| Crystal | Symmetry | System | Theory | Remark | Result | experiment |
|---|---|---|---|---|---|---|
| calcite-type manganese carbonate | - | neutral O self-interstitial, 40-atom supercell, referenced to the pure elements | PBE | - | energy of formation 2.47 eV | - |
| CdSiN$_2$(11$\bar{2}$0) slab | R3m | 6.3 Å slab | MACE-MPA-0+D3(BJ) (machine-learned potential) | - | surface energy 0.86 J m⁻² | - |
| indium(0001) slab | R$\bar{3}$m | 9.8 Å slab | WC | - | WF 4.03 eV | In (I4/mmm): work function = 4.12 eV |
| Sn$_2$CGe(11$\bar{2}$0) slab | R3m | 3.9 Å slab | PBE | - | ionization potential 4.44 eV | - |
| La$_2$NiSi$_3$ | P$\bar{6}$m2 | - | LDA | - | electronic density of states near the Fermi level (within about 0.2 eV) 0.733 states/eV per atom | - |
| Te2GeO6 | P21/c | (010) surface, 6.9 Å film | PET-OMAD-S (machine-learned potential) | - | surface energy 0.36 J m⁻² | - |
| SiGe | P1 | C at the Ge position (site 4 of 4), 1-in-16 replacement | PBEsol | - | a-axis length 3.873 Å; b 6.702 Å; c 6.712 Å; average distance from the dopant site to its 4 nearest neighbors 2.012 Å; ΔV/V (per-atom volumes) -4.215 % | - |
| CdZn$_4$Se$_3$Te$_2$ | R3m | - | PBEsol | - | G$_{VRH}$ 21.62 GPa; Hill-averaged Young's modulus 57.25 GPa; c$_{11}$ 85.05 GPa; c$_{12}$ 38.91 GPa; c$_{13}$ 34.67 GPa; c$_{33}$ 103.1 GPa | - |
| Ag$_2$InGaTe$_4$ | I$\bar{4}$ | Ti at the Ga position, 1-in-5 replacement | PBEsol | - | substitution energy E$_{sub}$ 0.06 eV | - |
| GaAlB$_2$N$_4$(11$\bar{2}$0) slab | P3m1 | 7.2 Å slab | optB88-vdW | - | conduction band minimum below the vacuum level 3.31 eV | - |
| TiRuO$_4$ | Cmmm | - | r2SCAN | - | net magnetic moment μ 0.33 μ_B/atom | - |
| InGa3Se3S | P3m1 | As substituting for Se (site 1 of 3), 1 in 12 | LDA | doubtful: the moment doesn't fit the electron count, so bands are partly filled on this k-mesh | total magnetic moment per cell 0.556 Bohr magnetons; max. atomic spin moment m$_s$ 0.048 Bohr magnetons | - |